{"formula": "Fe1 Sn2", "sg": "Fmmm, No. 69", "xc": "PBEsol", "density of electronic states g(E) within roughly 0.4 eV on either side of the Fermi level [states/eV per atom]": 0.540, "maximum local spin moment [μ_B]": 1.658, "observed": "Fe1 Sn2 (tetragonal, I4/mcm): ordered moment = 1.6 μB (for Fe, neutron diffraction)"}
{"formula": "Co2NiSi6", "sg": "P-3m1", "xc": "r2SCAN", "average volume per atom [A^3/atom]": 13}
{"formula": "ScInAlN3", "sg": "P3m1", "case": "-1.5% biaxial strain in the (10-10) plane", "xc": "MACE-MPA-0 (machine-learned potential)", "average volume per atom [A^3/atom]": 11}
{"formula": "Ag1 Cu1 Sn2", "sg": "P-3m1, No. 164", "xc": "LDA (VWN)", "density of electronic states g(E) within roughly 0.2 eV on either side of the Fermi level [states/eV per atom]": 0.347, "mean carrier speed at the Fermi energy [10⁵ m/s]": 10.57}
{"formula": "Ge5 Pb3", "sg": "C222, No. 21", "xc": "PBEsol", "formation energy [eV/atom]": 0.2}
{"formula": "Al2 Ga4 P5 Sb1", "sg": "Cm, No. 8", "case": "+0.8% biaxial strain in the (010) plane", "xc": "PBEsol", "a [Å]": 20.60, "b-axis length [Å]": 3.913, "c-axis length [Å]": 6.863, "ρ_calc [g/cm^3]": 3.879, "mean nearest-neighbour distance [Å]": 2.384, "shortest bond length from P to its first coordination sphere [Å]": 2.337}
{"formula": "Al2 N1 P1", "sg": "P3m1, No. 156", "case": "+1% biaxial strain in the (0001) plane", "xc": "LDA", "average volume per atom [A^3/atom]": 15}
{"formula": "perovskite KZnF3", "case": "-0.75% uniaxial strain along [001]", "xc": "rSCAN", "effective mass of electrons [mₑ]": 0.46}
{"formula": "Mn1 P2 Ti1", "sg": "P-3m1, No. 164", "xc": "PET-OMat-S (machine-learned potential)", "bulk modulus [GPa]": 125}
{"formula": "Cr1 Ni1 Se2", "sg": "P-3m1, No. 164", "case": "-0.8% uniaxial strain along [1-100]", "xc": "r2SCAN", "density of electronic states g(E) within roughly 0.2 eV on either side of the Fermi level [states/eV per atom]": 0.294, "electron spin polarization in an energy window around E_F [%]": 97.40, "maximum local spin moment [μ_B]": 2.993}
{"formula": "C5 N8 Si1", "sg": "I-4, No. 82", "xc": "PET-OMat-S (machine-learned potential)", "lowest Γ-point phonon frequency excluding acoustic modes (imaginary reported as negative) [cm⁻¹]": 275.9}
{"formula": "SnSi2O6", "sg": "C222", "case": "+1.6% biaxial strain in the (001) plane", "xc": "rigid-ion Morse (force field)", "average volume per atom [A^3/atom]": 17}
{"formula": "ZrTaGe2", "sg": "Pmm2", "xc": "PBE", "average volume per atom [A^3/atom]": 18}
{"formula": "Pb7 S1 Se3 Te3", "sg": "Cm, No. 8", "case": "+1.5% shear strain between [100] and [010]", "xc": "PET-OMAD-S (machine-learned potential)", "remark": "doubtful: the cells may differ in a second way, such as a distortion that only some of them made, so their differences needn't come from the stated change", "strain energy [meV/atom]": -0.843, "shear component of the stress tensor [GPa]": 0.132}
{"formula": "LaBi2AlO6", "sg": "R3", "xc": "PBEsol", "effective mass of electrons [mₑ]": 0.88}
{"formula": "TiBiAl2O6", "sg": "R3", "xc": "PET-OMat-S (machine-learned potential)", "lowest Γ-point phonon frequency excluding acoustic modes (imaginary reported as negative) [cm⁻¹]": 123.9}
{"formula": "rocksalt LaS", "sg": "Fm-3m, No. 225", "xc": "PBE", "average volume per atom [A^3/atom]": 25, "observed": "volume = 24.24 Å³/atom (diffraction)"}
{"formula": "In2GaAsSb2", "sg": "P3m1", "case": "at 1.5 GPa", "xc": "LDA", "average volume per atom [A^3/atom]": 29}
{"formula": "wurtzite ZnSe", "sg": "P63mc, No. 186", "xc": "Stillinger-Weber (force field)", "C44 [GPa]": 25.08, "Poisson's ratio (Voigt–Reuss–Hill average)": 0.311, "longitudinal sound speed in the polycrystalline material [km/s]": 4.333, "polycrystalline shear wave velocity [km/s]": 2.268, "Debye characteristic temperature from elastic data [K]": 266.5, "observed": "ZnSe (F-43m): Poisson's ratio = 0.28 (polycrystal, CVD), longitudinal speed of sound = 4.58 km/s, transverse speed of sound = 2.46 km/s, Debye temperature = 278.5 K (from elastic constants, ultrasonic elastic constants at low temperature)"}
{"formula": "Al2 Ga1 In1 O6", "sg": "R3, No. 146", "case": "-1.2% biaxial strain in the (0001) plane", "xc": "PBE+D3(BJ)", "effective mass of electrons [mₑ]": 0.31}
{"formula": "Fe2 Ni1 Pt1", "sg": "P3m1, No. 156", "xc": "LDA", "density of electronic states g(E) within roughly 0.2 eV on either side of the Fermi level [states/eV per atom]": 1.072, "mean carrier speed at the Fermi energy [10⁵ m/s]": 2.722, "electron spin polarization in an energy window around E_F [%]": -60.03, "maximum local spin moment [μ_B]": 2.615}
{"formula": "B20 NiSi", "sg": "P213, No. 198", "case": "-1.2% biaxial strain in the (001) plane", "xc": "CHGNet 0.3.0 (machine-learned potential)", "strain energy [meV/atom]": 0.917, "⟨σ_∥⟩ (tension positive) [GPa]": -0.523}
{"formula": "ordered Sn0.5Ge0.5Te", "sg": "R-3m, No. 166", "xc": "r2SCAN", "calculated energy band gap [eV]": 0.2}
{"formula": "H1 Na1 O4 Si1 Zn1", "sg": "P212121, No. 19", "case": "+2.25% biaxial strain in the (100) plane", "xc": "PBEsol", "calculated smallest valence-to-conduction band gap at the same k-point [eV]": 3.466}
{"formula": "Cu1 N2 Rb1 Sc1", "sg": "P-4m2, No. 115", "case": "+3% uniaxial strain along [100], other dimensions held", "xc": "PBE", "net magnetic moment μ [μ_B/atom]": 0.1}
{"formula": "Al2 In1 N3", "sg": "Cmc21, No. 36", "xc": "PBEsol", "hole eff. mass (directional harmonic avg.) [mₑ]": 0.559}
{"formula": "W2S3Se", "sg": "P2/m", "xc": "GLLB-SC", "calculated smallest valence-to-conduction band gap at the same k-point [eV]": 1.903}
{"formula": "F2 Ge1", "sg": "Pnma, No. 62", "xc": "HSE06@PBE", "calculated energy band gap [eV]": 5.2}
{"formula": "B3 AlP", "case": "-2% biaxial strain in the (110) plane", "xc": "PBE", "lowest Γ-point phonon frequency excluding acoustic modes (imaginary reported as negative) [cm⁻¹]": 436.7}
{"formula": "Ir4GeSi3", "sg": "Pm", "xc": "PET-OMat-S (machine-learned potential)", "VRH shear modulus G [GPa]": 79.00, "Hill Young's modulus E_H [GPa]": 209.2}
{"formula": "O1 Zn1", "sg": "Fm-3m, No. 225", "case": "on the lattice of NiO", "xc": "PET-MAD-S 1.6 (machine-learned potential)", "bulk modulus [GPa]": 303, "observed": "unstrained O1 Zn1 (wurtzite, P63mc): bulk modulus = 143 GPa"}
{"formula": "Au2Cu2InSb", "sg": "I4mm", "xc": "PBE", "density of electronic states g(E) within roughly 0.2 eV on either side of the Fermi level [states/eV per atom]": 0.311}